- Al2AsPO8 [P222]: SevenNet-l3i5+D3(BJ) (machine-learned potential) lowest optical phonon at the zone centre (negative if imaginary) 70.86 cm⁻¹
- SnCo4P [P-6m2]: SevenNet-0 (machine-learned potential) elastic constant C11 115.5 GPa, elastic constant C12 392.9 GPa, elastic constant C13 119.6 GPa, elastic constant C33 320.5 GPa, elastic constant C44 -19.15 GPa
- ordered LiTa0.5Nb0.5O3 [R3], +1% equibiaxial strain in (0001): PET-MAD-S 1.6 (machine-learned potential) energy relative to the unstrained cell 2.206 meV/atom, mean in-plane stress, positive in tension 3.194 GPa
- β-NaFeO2-type magnesium silicon nitride, uniaxial strain ∥ [100]: +2%, transverse dimensions constant: PBE calculated smallest direct gap 4.218 eV; vs experiment: MgSiN2 (Pna21): smallest direct gap = 6.35 eV (film, optical transmittance)
- ordered Zr0.25Ti0.75S2, 2D sheet: PBE mean distance to the nearest neighbour 2.440 Å, height between the outermost atoms 2.917 Å, lattice constant a 3.494 Å, lattice constant b 12.06 Å, mean distance from the Ti site to its 6 nearest neighbours 2.442 Å
- In3SbBi2 [Pmm2]: PBE (remark: doubtful: it includes the strain energy of another functional's geometry) formation energy 0.01 eV/atom
- ScTiLa2O6 [P4/mmm]: r²SCAN (remark: doubtful: it includes the strain energy of another functional's geometry) formation energy -3.59 eV/atom
- Heusler Co2MnSi [Fm-3m]: PBEsol density of states within about 0.2 eV of the Fermi level 0.308 states/eV per atom, mean Fermi velocity 5.046 10⁵ m/s, spin polarisation near the Fermi level 97.83 %, largest spin moment on one atom 2.848 μB; vs experiment: ordered moment = 3.6 μB (L21, for Mn)
- SnGeTe2 [P4/mmm], +1% biaxial strain in the (100) plane: PBEsol lowest optical phonon at the zone centre (negative if imaginary) -94.10 cm⁻¹
- molybdenum diselenide (MoSe2), 2D sheet, εyy = +2.4%, other strain components zero, y in-plane and ⊥ shortest lattice vector: HSE06@PBE calculated band gap 1.77 eV
- ordered Zr0.5Ti1.5NbN3 [P4/mmm], [100] axis strained uniaxially by +4.5%: PET-MAD-S 1.6 (machine-learned potential) energy relative to the unstrained cell 16.87 meV/atom, uniaxial stress, positive in tension 11.46 GPa
- VLi8O6 [R-3]: PBE formation energy -2.01 eV/atom